First-principles data

We ran MACE-MPA-0 (machine-learned potential) on tetragonal NbAsO5 (space group P4/nmm, no. 129) and found that its lowest optical phonon at the zone centre (negative if imaginary) is -63.70 cm⁻¹.
We ran LDA+U on monoclinic Li3Al2NiO6 (space group C2/m, no. 12) and found that its net magnetic moment is 0.08 μB/atom.
When Zn3InScO6 (space group R3m) (on the lattice of Zn3InAlO6) is calculated with mBJ, the theoretical band gap is 3.12 eV.
We ran PBE0@PBE on LiAg7O4 (space group C2/m) (+3% biaxial strain in the (100) plane, other dimensions held) and found that its theoretical smallest direct gap is 1.967 eV.
Measurements on BPO4 (P3121) find a density of 3.05 g/cm³ (quartz type, sink-float) and a = 4.47, c = 9.93 Å (low-quartz, prepared under high pressure). We ran PBEsol on quartz-type BPO4 (space group P3_121, no. 152) and found that its density is 3.022 g/cm³, its mean distance to the nearest neighbour is 1.476 Å, its lattice constant a is 4.493 Å, its lattice constant c is 9.972 Å and its mean distance from the B site to its 4 nearest neighbours is 1.465 Å.
We ran PBEsol on orthorhombic Cd2CuO3 (space group Immm, no. 71) (-0.5% biaxial strain parallel to (100)) and found that its volume is 11.9 Å³/atom.
Experiment gives ScTlS2 (P63/mmc) a band gap of 1.51 eV (optical). We ran B3LYP on ScTlS2 (space group P63/mmc) and found that its theoretical band gap is 1.93 eV.
We ran MACE-MPA-0+D3(BJ) (machine-learned potential) on trigonal MgZn2O3 (space group P3m1, no. 156) (P3m1 chemical order, 33% hetero-pairs) and found that its formation energy is -2.00 eV/atom.
We ran PBEsol on trigonal MgCdZn2S4 (space group P3m1, no. 156) (+1% biaxial strain parallel to (0001)) and found that its lowest optical phonon at the zone centre (negative if imaginary) is 37.80 cm⁻¹, its mean electronic relative permittivity is 5.530 and its long-wavelength refractive index (mean over directions) is 2.352.
When orthorhombic HfZrTi2Se8 (space group C222, no. 21) is calculated with SevenNet-0 (machine-learned potential), the volume is 25.4 Å³/atom.
We ran r2SCAN on orthorhombic GeSi2O6 (space group C222, no. 21) and found that its theoretical band gap is 5.11 eV.
When monoclinic Ba4VTaO8 (space group C2/m, no. 12) is calculated with r2SCAN, the net magnetic moment is 0.12 μB/atom.
We ran MACE-MPA-0 (machine-learned potential) on orthorhombic MnFePtNi (space group Cmmm, no. 65) and found that its shear modulus (Hill average) is 71.92 GPa, its Young's modulus (Hill average) is 187.0 GPa, its Poisson's ratio (Hill average) is 0.300, its longitudinal speed of sound in a polycrystal is 4.666 km/s, its transverse speed of sound in a polycrystal is 2.495 km/s and its elastic Debye temperature is 352.0 K.
When hexagonal AuCo4In3 (space group P-6m2, no. 187) is calculated with LDA, the net magnetic moment is 0.83 μB/atom.
When monoclinic ZrGe2Si3N8 (space group C2, no. 5) is calculated with r2SCAN, the density is 4.671 g/cm³, the mean distance to the nearest neighbour is 1.767 Å, the lattice constant a is 9.544 Å, the lattice constant b is 6.686 Å, the lattice constant c is 6.542 Å and the β of the conventional cell is 132.5 °.
When trigonal Cs2NaI3 (space group P-3m1, no. 164) is calculated with PBE (remark: doubtful; without LO-TO splitting), the highest zone-center phonon frequency is 291 cm-1.
We ran r²SCAN+rVV10 on monoclinic K2SnBr6 (-1.5% biaxial strain parallel to (001)) and found that its theoretical smallest direct gap is 2.180 eV.
We ran r2SCAN on orthorhombic La2Ti2O7 (space group Cmc2_1, no. 36) (strained +1.2% in shear between [010] and [100]) (remark: doubtful) and found that its hole mass (harmonic mean over directions) is 3.983 m_e.
Measurements on Ca2SiO4 (Pnma) find a = 11.214, b = 6.758, c = 5.076 Å (gamma orthorhombic, powder, Pnma setting, X-ray diffraction, on the paper's own axes) and a density of 2.969 g/cm³ (olivine, X-ray cell). We ran PBEsol on γ-Ca2SiO4 (space group Pnma) and found that its lattice constant a is 11.20 Å, its lattice constant b is 6.727 Å, its lattice constant c is 5.071 Å, its density is 2.995 g/cm³, its mean distance to the nearest neighbour is 1.833 Å and its shortest distance from Si to its first shell of neighbours is 1.636 Å.
When trigonal EuCd2Sb2 (space group P-3m1, no. 164) (at a pressure of 6 GPa) is calculated with PBE, the largest spin moment on one atom is 6.802 μB.
When triclinic Mg7FeGe4O16 (space group P-1, no. 2) is calculated with PBE+U, the net magnetic moment is 0.14 μB/atom.
We ran r²SCAN+rVV10 on orthorhombic KScSn2O6 (space group Amm2, no. 38) (remark: doubtful: it includes the strain energy of another functional's geometry) and found that its formation energy is -2.27 eV/atom.
We ran SevenNet-0+D3(BJ) (machine-learned potential) on orthorhombic Y2NBr3 (space group Ibam, no. 72) (at a pressure of 3 GPa) and found that its volume is 22.6 Å³/atom.
We ran PET-MAD-S 1.6 (machine-learned potential) on hexagonal Ag2CuSn (space group P-6m2, no. 187) (at a pressure of 12 GPa) and found that its volume is 16.2 Å³/atom.